We ran revTPSS on Sc3GeS2 (space group Immm) (remark: doubtful: it includes the strain energy of another functional's geometry) and found that its formation energy is -1.66 eV per atom.
We ran PBEsol on Ca2ZrSiO6 (space group P4/mmm) (2 + 2 superlattice) and found that its volume is 11.6 Å³ per atom.
We ran SevenNet-l3i5 (machine-learned potential) on ordered Ta0.5Nb0.5Cr2 (space group F-43m) and found that its shear modulus (Hill average) is 62.09 GPa, its Young's modulus (Hill average) is 170.6 GPa, its elastic constant C11 is 287.4 GPa, its elastic constant C12 is 193.8 GPa, its elastic constant C44 is 74.98 GPa and its Poisson's ratio (Hill average) is 0.374.
We ran PBEsol on RbKAgP (space group Ama2) and found that its volume is 28.9 Å³ per atom.
We ran r2SCAN+D3(BJ) on a sheet of SiS2 (two layers, turned 180°, S over a deeper S) and found that its electron affinity is 5.02 eV.
We ran PBEsol+DMFT on A15 Mo3Al (space group Pm-3n) and found that its largest lasting moment of a d shell in the paramagnet is 0.073 μB, its largest instantaneous moment of a d shell is 1.757 μB and its mass enhancement of the quasiparticles is 1.105.
We ran r2SCAN+SOC on Ti3Te (space group Cmcm) and found that its formation energy is -0.36 eV per atom.
When B2 Mo0.5W0.5 (1 + 1 superlattice) is calculated with EAM (force field), the volume is 15.9 Å³ per atom.
When Pb2SeS (space group P-3m1) (3 + 3 superlattice) is calculated with r2SCAN (remark: doubtful), the mean electron effective mass is 0.16 electron masses.
When ZnCd5SeSTe4 (space group P3m1) (2 + 2 superlattice) is calculated with vdW-DF-C09 (remark: doubtful: the gap is so narrow that the bands may be inverted), the mean electron effective mass is 0.06 electron masses.
When Sr4AgAuO4F2 (space group C2/m) is calculated with mBJ (remark: doubtful), the mean electron effective mass is 1.92 electron masses.
We ran MACE-MPA-0 (machine-learned potential) on CeAuSi (space group P63mc) and found that its shear modulus (Hill average) is 41.08 GPa, its Young's modulus (Hill average) is 103.8 GPa, its elastic constant C11 is 154.0 GPa, its elastic constant C12 is 53.93 GPa, its elastic constant C13 is 47.91 GPa and its elastic constant C33 is 83.66 GPa.
We ran r2SCAN on YScAu2Cd2 (space group P4/mmm) (3 + 3 superlattice) and found that its volume is 21.0 Å³ per atom.
We ran PET-OMat-S (machine-learned potential) on Rb2CaMgSb2 (space group P-4m2) and found that its elastic constant C44 is 8.99 GPa, its Poisson's ratio (Hill average) is 0.252, its longitudinal speed of sound in a polycrystal is 3.142 km/s, its transverse speed of sound in a polycrystal is 1.809 km/s and its elastic Debye temperature is 177.7 K.
When Pt2CuIn (space group I4/mmm) is calculated with LDA, the density of states within about 0.4 eV of the Fermi level is 0.287 states/eV per atom.
When MnPdAl2 (space group P4/mmm) is calculated with WC, the density of states within about 0.4 eV of the Fermi level is 0.475 states/eV per atom, the spin polarisation near the Fermi level is -37.05 % and the largest spin moment on one atom is 2.179 μB.
When Mo2Pd3Au3 (space group Pmmm) (1 + 1 superlattice) is calculated with LDA, the computed band gap is 0.00 eV.
When Mn2CoAl (space group F-43m) is calculated with MS2, the net magnetic moment is 1.98 μB per atom. Experimentally, Mn2CoAl (F-43m) has a saturation moment per atom of 0.5 μB (polycrystal, 5 K, SQUID magnetometry).
When PtAuAg2 (space group R3m) is calculated with r2SCAN, the density of states within about 0.4 eV of the Fermi level is 0.339 states/eV per atom.
We ran MACE-MPA-0 (machine-learned potential) on CoTeS (space group Pmn21) and found that its volume is 17.5 Å³ per atom.
We ran PET-OMat-S (machine-learned potential) on TaV5 (space group P-3m1) and found that its formation energy is 0.04 eV per atom.
When AgAuIn4 (space group P-3m1) (2 + 2 superlattice) is calculated with PET-OMAD-S (machine-learned potential), the volume is 22.2 Å³ per atom.
We ran HSE06 on ordered AlSb0.5As0.5 (space group Cmmm) (1 + 1 superlattice) and found that its onset of strong absorption (10 per μm) is 3.030 eV, its reflectance at 589 nm is 27.63 %, its refractive index at 589 nm is 3.215, its extinction coefficient at 589 nm is 0.052, its refractive index at 193 nm is 1.505 and its extinction coefficient at 193 nm is 2.807.
When Co2PtNi3 (space group Amm2) is calculated with PBEsol, the formation energy is -0.01 eV per atom.
When TaSeS (space group Cm) is calculated with rVV10, the formation energy is -0.92 eV per atom.
When Cu3FeS4 (space group P-43m) is calculated with PBEsol, the Poisson's ratio (Hill average) is 0.286, the longitudinal speed of sound in a polycrystal is 4.186 km/s, the transverse speed of sound in a polycrystal is 2.292 km/s and the elastic Debye temperature is 289.5 K.
We ran r2SCAN on ZrSnGe2O8 (space group Cmmm) (2 + 2 superlattice) and found that its formation energy is -2.26 eV per atom.
We ran PET-OMAD-S (machine-learned potential) on ZrPdPtSiGe (space group C222) (1 + 1 superlattice) and found that its volume is 16.1 Å³ per atom.
When SrMg2Sn2 (space group I4/mmm) is calculated with vdW-DF-cx, the density of states within about 0.4 eV of the Fermi level is 0.354 states/eV per atom.
We ran r2SCAN on TaTi (space group P4/nmm) (4 + 4 superlattice) and found that its density of states within about 0.4 eV of the Fermi level is 1.640 states/eV per atom.
When Ti2ON (space group P-62m) (1 + 1 superlattice) is calculated with rSCAN, the density of states within about 0.4 eV of the Fermi level is 0.539 states/eV per atom.
When MoWBC2 (space group Imm2) (1 + 1 superlattice) is calculated with r2SCAN (remark: doubtful: the cells may differ in a second way, such as a distortion that only some of them made, so their differences needn't come from the stated change), the mean distance from W to its 8 nearest neighbours is 2.302 Å and the mean distance from Mo to its 8 nearest neighbours is 2.318 Å.